Simulation summary

HSE06@PBE run on KSbSe2 (P2/c, #13), +1.5% strain applied along the [001] axis finished: calculated E_gap = 1.82 eV
PBEsol run on YAlO3 (R32), -2% biaxial strain in the (0001) plane finished: calculated E_gap = 4.55 eV
r2SCAN+D3(BJ) run on ordered MoS0.5SeTe0.5 (Cm, #8), +1.2% strain applied along the [001] axis finished: calculated E_gap = 0.45 eV
LDA run on GeSnS2Se2, sheet, -2.4% uniaxial strain along a shortest lattice vector (remark: doubtful: the gap is so narrow that the bands may be crossed or inverted) finished: calculated E_gap = 0.11 eV
r2SCAN+rVV10 run on Au3PdTh2 (P-6m2, #187) finished: calculated E_gap = 0.00 eV
PBEsol run on hexagonal Laves phase Cr2Hf finished: calculated E_gap = 0.00 eV
r²SCAN run on Bi4AsO4I (C2/m, #12), -0.75% strain applied along the [001] axis finished: calculated E_gap = 0.56 eV
PBE run on ordered PbTi0.5Zr0.5O3 (P4mm, #99) finished: calculated E_gap = 1.72 eV
HSE06@PBE run on vacancy-ordered double perovskite Rb2SnBr6 (Fm-3m), +0.5% biaxial strain in the (110) plane finished: calculated E_gap = 2.32 eV
r²SCAN run on ScAsSe2Te, sheet finished: calculated E_gap = 0.43 eV
revPBE run on Pt5Ba (P6/mmm, #191) finished: calculated E_gap = 0.00 eV
GW (G₀W₀@PBEsol) run on RbI (Pm-3m, #221), cell parameters taken from KI finished: calculated E_gap = 5.74 eV; vs measured: unstrained RbI (NaCl structure, Fm-3m): band gap = 6.15 eV
SCAN run on InSc5N6 (C2/m, #12) finished: calculated E_gap = 1.11 eV
PBE0@PBE run on PbGe5C6 (P3m1, #156), cell parameters taken from PbSi5C6 finished: calculated E_gap = 2.37 eV
TPSS run on HfSiO4 (P2_1, #4) finished: calculated E_gap = 5.09 eV; vs measured: HfSiO4 (amorphous): band gap = 6.0 eV
PBE run on theta-Al2O3, -1% strain applied along the [001] axis finished: calculated E_gap = 4.42 eV; vs measured: unstrained Al2O3 (θ, C2/m): band gap = 7.4 eV
PBE0@PBE run on ordered Mg0.25Cd0.25Zn0.5S (P3m1, #156), uniaxial strain ∥ [0001]: +3%, transverse dimensions constant finished: calculated E_gap = 3.31 eV
B3LYP run on MgCsCl3 (R-3m, #166) finished: calculated E_gap = 6.90 eV; vs measured: MgCsCl3 (P63/mmc): band gap = 8.5 eV
r2SCAN0 run on TaFePb2O6 (Fm-3m, #225), +2% strain applied along the [111] axis (remark: not the ground state) finished: calculated E_gap = 4.17 eV
r2SCAN+rVV10 run on Nb2TaP3 (Immm, #71) finished: calculated E_gap = 0.00 eV
HSE06@PBE run on ordered Al0.5Ga0.5As (P-4m2, #115), (001) in-plane biaxial strain of +1.6%, no out-of-plane cell relaxation finished: calculated E_gap = 1.56 eV
PBEsol+D3(BJ) run on ordered Ge0.5Si0.5O2 (C222_1, #20), -1% strain applied along the [001] axis finished: calculated E_gap = 4.20 eV
SCAN run on CaSO4 (F-43m, #216) finished: calculated E_gap = 5.66 eV
rSCAN run on ordered K0.5Rb0.5CoF3 (Fm-3m, #225) finished: calculated E_gap = 0.00 eV
PBEsol0 run on Al2Ga4P3As3 (P3m1, #156), cell parameters taken from In4Al2P3As3 finished: calculated E_gap = 1.27 eV
rev-vdW-DF2 run on ordered W0.5Mo0.5S2 (Pmma, #51) finished: calculated E_gap = 0.84 eV; vs measured: W0.5Mo0.5S2 (alloy, P63/mmc): band gap = 1.4 eV (photoluminescence at ambient conditions)
PBEsol run on Ga4Ru3 (C2/m, #12), (100) in-plane biaxial strain of +1%, no out-of-plane cell relaxation finished: calculated E_gap = 0.00 eV
RPBE run on FeNi2 (Cmmm) finished: calculated E_gap = 0.00 eV
PBE run on Ti3VSi2Ge2 (Pm, #6), biaxially strained by -2.4% in the (010) plane finished: calculated E_gap = 0.00 eV
LDA run on Zr2LaNaO6 (Fm-3m, #225) finished: calculated E_gap = 2.73 eV
PBE run on Co2PI (P-6m2, #187) finished: calculated E_gap = 0.00 eV
LAK run on ReTiS2Se2 (P-6m2, #187) finished: calculated E_gap = 0.00 eV